First-principles data

Compound & Symmetry & System & Functional & Remark & Result & measured \\
\hline
RbHI2 & I4/mcm & - & SevenNet-0 (machine-learned potential) & - & Hill shear modulus 3.94 GPa; VRH Young's modulus 9.81 GPa; elastic tensor component C$_{11}$ 13.53 GPa; elastic tensor component C$_{12}$ 6.17 GPa; elastic tensor component C$_{13}$ 1.81 GPa; elastic tensor component C$_{33}$ 11.81 GPa & - \\
ZnRb$_{2}$GeSe$_{4}$ & I$\bar{4}$2m, tetragonal & - & DFT-LDA & - & softest optical mode frequency at q = 0 (negative if unstable) 57.56 cm^-1 & - \\
AlTe & Fmm2 & - & PET-MAD-S 1.6 (machine-learned potential) & doubtful: it includes the strain energy of another functional's geometry & ΔE$_{f}$ -0.47 eV/atom & - \\
AuRuZrSc & P4mm, tetragonal & with the lattice vectors of ScZrRuRh & HSE06 hybrid DFT & - & computed bandgap 0.00 eV & - \\
Pd$_{2}$Zr & I4/mmm, tetragonal & with the lattice vectors of TiPd$_{2}$ & DFT-LDA & - & computed bandgap 0.00 eV & - \\
CdCuAgGeSe$_{3}$S & P1, triclinic & - & SOGGA & - & volume 22.9 Å³/atom & - \\
CoSi$_{2}$ (cobalt disilicide) & I4/mcm, tetragonal & at 4.5 gigapascals & optB88-vdW & - & volume 12.0 Å³/atom & CoSi2 (Fm-3m) at ambient pressure: volume 12.87 Å³/atom (diffraction) \\
IrTa & I4$_{1}$/amd, tetragonal & - & HSE06 hybrid DFT & - & elastic tensor component C$_{13}$ 215.9 GPa; elastic tensor component C$_{33}$ 420.8 GPa; elastic tensor component C$_{44}$ 117.2 GPa; Poisson's ratio (Voigt–Reuss–Hill average) 0.347; longitudinal wave speed c$_{L}$ in a polycrystal 4.741 km/s; v$_{t}$ (polycrystal) 2.295 km/s & - \\
Se (elemental selenium) & P2$_{1}$, monoclinic & - & PET-MAD-S 1.6+D3(BJ) (machine-learned potential) & doubtful; without LO-TO splitting & highest Γ-point phonon frequency 262 cm^-1 & Se (trigonal selenium, P3121): highest zone-centre phonon 237 cm⁻¹ (single crystal, A1, Raman) \\
Al$_{3}$Rh$_{2}$Ir & P4/mmm, tetragonal & - & PET-OMAD-S (machine-learned potential) & - & volume 13.2 Å³/atom & - \\
Mg5S2Te3 & I-4m2 & +1.8% shear strain between [110] and [001] & r2SCAN meta-GGA & - & ε(0) 7.3 & - \\
CuLaMg & P4/nmm, tetragonal & - & optB88-vdW & - & DOS within ~0.2 eV of E$_{F}$ 0.799 states/eV per atom & - \\
Sc$_{2}$Te$_{3}$ (scandium sesquitelluride) & R$\bar{3}$c, rhombohedral & - & r2SCAN meta-GGA & - & harmonic average of the effective mass of holes over crystal directions 0.189 mₑ; Hill shear modulus 26.09 GPa; VRH Young's modulus 67.01 GPa; elastic tensor component C$_{11}$ 79.86 GPa; elastic tensor component C$_{12}$ 32.46 GPa & - \\
BiLi$_{2}$Rb$_{4}$Sb & Amm2, orthorhombic & [001] axis strained uniaxially by -3% & HSE12 & without LO-TO splitting & highest Γ-point phonon frequency 442 cm^-1 & - \\
BiTaNa$_{2}$O$_{6}$ & R3, rhombohedral & - & GGA-PBEsol & - & computed bandgap 1.30 eV & - \\
AlGa$_{2}$In$_{2}$P$_{5}$ & I$\bar{4}$m2, tetragonal & - & PET-OMAD-S (machine-learned potential) & - & volume 22.2 Å³/atom & - \\